Computed values

DFT (LDA) run on Y3C2Br (#164) finished: V/N = 18.5 Å³ per atom
DFT-PBEsol run on L10 PtCo (remark: not the ground state) finished: V/N = 12.8 Å³ per atom [measured: volume = 13.34 Å³/atom (diffraction)]
r2SCAN+D3(BJ) run on InAl2B3N6 (#187) finished: V/N = 13.3 Å³ per atom
DFT-PBE run on strontium lead zirconium oxide SrPbZr2O6 (#25), -2.4% uniaxial strain along [010] finished: first-shell Pb bond distance (max.) = 2.528 Å, average transverse strain = 0.912 %